Simulation summary

compound  symmetry  system  method  calculated smallest direct gap [eV]  measured
InP  R-3m  -  HSE06@PBE  1.098  InP (F-43m): band gap = 1.34 eV (298 K)
Mg2AsF  R-3m  under 10 GPa  HSE06  2.574  -
Zn4Se3Te  Cm  -  PBEsol  0.813  -
PbO  -  isolated sheet, uniaxially strained in-plane by +2.4%, normal to a shortest lattice vector  r²SCAN  3.226  -
h-BN  -  -2% (0001) biaxial strain  HSE06@PBE  5.013  BN (hexagonal layered, P63/mmc): smallest direct gap = 6.36 eV (film, 300 K, photocurrent excitation spectroscopy)
ZnHgPI  Pmm2  +2% (001) biaxial strain  GW (G0W0 from PBE)  2.035  -
zinc blende AlAs  -  +2% (111) biaxial strain  HSE06@PBE  2.127  unstrained AlAs (zincblende, F-43m): smallest direct gap = 3.0 eV
SrLi2SiO4  P3121  applied [11-20]–[1-100] shear of +2.25%  HSE06@PBE  6.718  -
zinc blende Si0.5Ge0.5  F-43m  -  GW (G0W0 from PBE)  2.537  -
GaCu2ScO4  P-3m1  [0001] axis strained uniaxially by +0.8%  HSE06  3.635  -
CaFCl  F-43m  lattice fixed to that of PbFCl  HSE06@PBE  7.605  -
Ti2SnPb3O9  Cmmm  -  LAK  2.981  -
ordered Ba0.5Ca0.5TiO3  Fm-3m  -  vdW-DF-cx  1.815  -
cubic CdS  F-43m  under biaxial strain of -3% in the (001) plane, other dimensions fixed  HSE06  2.324  unstrained CdS (cubic, F-43m): band gap = 2.41 eV
BaSr2Hf3O9  P4/mmm  -  PBE  4.137  -
ordered CdS0.5Se0.5  -  isolated sheet  PBE0@PBE  3.371  -
c-ZrO2  -  -  PW91  3.782  ZrO2 (monoclinic, P21/c): smallest direct gap = 5.3 eV (electron energy loss spectroscopy)
Al4Se3S  P3m1  on the lattice of Ga4Se3S  HSE06  2.689  -
Ga3PAsSb  Imm2  -  GW (G0W0 from PBE)  1.046  -
Al2PAs  Cm  -  HSE06@PBE  2.452  -
Hf3SrBa2O9  P4/mmm  lattice fixed to that of Ba2CaHf3O9  PBE0@PBE  6.337  -
BSb  F-43m  -  HSE06@PBE  3.397  -
NbBiO4  Cmmm  -  PBEsol  1.345  NbBiO4 (P-1): optical gap = 3.36 eV (at an unstated temperature, by diffuse reflectance, on a polycrystal)
Al3NP2  P3m1  -3% (0001) biaxial strain  B3LYP  1.194  -